crystal  space group  case  method  volume [Å³ per atom]  measured
Au2GaSn2  Cmc21  +2.4% uniaxial strain along [010]  MACE-MPA-0 (machine-learned potential)  25.3  -
Zr5Pt4Au  P4/mmm, #123  -  DFT (PBEsol)  17.8  -
Sc3CoGa3Ge2  P-62m, #189  +1.5% axial strain in the [1-100] direction  DFT (PBEsol)  16.4  -
Ir3Si  I4/mcm, #140  -1% (110) biaxial strain  DFT (PBEsol)  13.4  -
YSc2Al2N5  R3m, #160  -  LAK  11.0  -
thortveitite-type copper(II) pyroarsenate  -  +1.6% axial strain in the [001] direction  PET-OMat-S (machine-learned potential)  13.4  unstrained Cu2As2O7 (C2/c): volume = 12.40 Å³/atom (293 K, diffraction)
cadmium(II) selenide  R3m, #160  -  Stillinger-Weber (force field)  27.7  CdSe (P63mc): volume = 28.05 Å³/atom (diffraction)
CrFeH  Pmma, #51  -0.75% (100) biaxial strain  DFT (PBEsol)  7.5  -
Mg3CuN  Pm-3m, #221  -  hybrid DFT (HSE06)  15.1  -
SnSiNi6Ge4  P6/mmm, #191  -  DFT (PBEsol)  14.1  -
CdHg3Zn4Se8  P3m1, #156  -  PET-OMAD-S (machine-learned potential)  25.4  -
Sc2FeAlC  P4/mmm  at 9 GPa  DFT (PBEsol)  13.8  -
Au5Li4  I4/mmm, #139  -  DFT (r2SCAN)  16.3  -
Li  Im-3m  -  WC  20.7  volume = 21.61 Å³/atom (293 K, diffraction)
Sb6TeSe3  Pm, #6  +3.6% (100) biaxial strain  SOGGA  28.7  -
Ti6O  P-31m, #162  +2% axial strain in the [0001] direction  DFT (r2SCAN)  15.4  unstrained Ti6O (P-31m): volume = 15.43 Å³/atom (diffraction)
Hf2Zr2N3  R3m, #160  -1.6% axial strain in the [0001] direction  PET-MAD-S 1.6 (machine-learned potential)  13.5  -
Ag6BiSbO8  R3, #146  -  DFT (PBEsol)  14.3  -
HfMn3Zn8  P3m1, #156  -  MACE-MPA-0 (machine-learned potential)  14.8  -
Ti3Mo4  I4/mmm  -  EAM (force field)  16.3  -
K3NbSe2Te2  Fmm2, #42  -  r2SCAN+rVV10+SOC  35.1  -
Rb2CuNiCl6  P-3m1, #164  -  DFT (r2SCAN)  24.8  -
ZrTiSi3  Cmmm  -  DFT (PBEsol)  16.7  -
Li2CrBr5  Cm, #8  -  DFT (PBEsol)  25.9  -